## tetragonal Na2TiFCl4 (P4/mmm)
LDA results
net magnetic moment μ: 0.12 μB/atom

## hexagonal USb (P6_3/mmc), wurtzite input cell
PBEsol+SOC results
net magnetic moment μ: 1.25 μB/atom

## tetragonal Ta3Nb4Fe (P4/mmm), AFM, alternating (100) planes
r2SCAN results
net magnetic moment μ: 0.00 μB/atom

## hexagonal LaCmBr3Cl3 (P-6)
PBEsol results
net magnetic moment μ: 0.88 μB/atom

## cubic ScIrCoGe (F-43m), at 20 gigapascals
r2SCAN results
net magnetic moment μ: 0.25 μB/atom

## VO2(R), [110], [001] shear strain component = +1.5%
PBEsol+U results
net magnetic moment μ: 0.33 μB/atom

## monoclinic KNaNpCl6 (Cm)
N12-SX results
net magnetic moment μ: 0.33 μB/atom

## tetragonal Mn2Ga5 (P4/mbm), (001)-plane biaxial strain: -3%
r2SCAN results
net magnetic moment μ: 0.71 μB/atom
experimental value: unstrained Mn2Ga5 (P4/mbm): saturation moment per atom 0.3871 μB (magnetisation measurement)

## monoclinic C8H28F10N4O2Ti2 (P2_1/c), at 2.5 gigapascals
r2SCAN results
remark: not the ground state
net magnetic moment μ: 0.04 μB/atom

## Cr4AgHgSe8 (F-43m), spins up-up-down-down
HISS results
net magnetic moment μ: 0.00 μB/atom

## orthorhombic Mo3Co3Ag2 (Pmm2)
PBEsol results
net magnetic moment μ: 0.38 μB/atom

## UAs (Fm-3m)
r²SCAN-L results
net magnetic moment μ: 1.38 μB/atom

## orthorhombic CrMnSb2O8 (Cmmm), [010], [100] shear strain component = +0.75%
optPBE-vdW results
net magnetic moment μ: 0.57 μB/atom

## orthorhombic Mn3CuAl4 (Pmmm), (001)-plane biaxial strain: -2.4%
r2SCAN results
net magnetic moment μ: 0.88 μB/atom

## trigonal MnTiSb2 (P-3m1)
r2SCAN results
net magnetic moment μ: 1.12 μB/atom

## orthorhombic Fe4Pt3Pd (Pmmm)
AM05 results
net magnetic moment μ: 1.66 μB/atom

## Tl4MnSnF12 (R-3m), -0.5% biaxial strain in the (0001) plane
PBEsol results
net magnetic moment μ: 0.17 μB/atom

## NpTe2 (P4/nmm)
PBEsol results
net magnetic moment μ: 1.32 μB/atom

## tetragonal TiAg2Al (P4/mmm)
r²SCAN+SOC results
net magnetic moment μ: 0.30 μB/atom

## monoclinic La2CoRu2Ni (C2/m)
optPBE-vdW results
net magnetic moment μ: 0.19 μB/atom

## rhombohedral MnZnCr3AlSe8 (R3m)
HSE06 results
net magnetic moment μ: 1.00 μB/atom

## FeAl (Pm-3m), +1% uniaxial strain along [110]
HSE06 results
remark: doubtful: the cells may be in different spin or electronic states, so their differences needn't come from the stated change
net magnetic moment μ: 0.51 μB/atom

## orthorhombic CrAg3Te4 (Imm2)
PBEsol results
net magnetic moment μ: 0.25 μB/atom

## Fe5Pb (P4/mmm), spins alternating (110) planes
PBEsol+SOC results
net magnetic moment μ: 0.00 μB/atom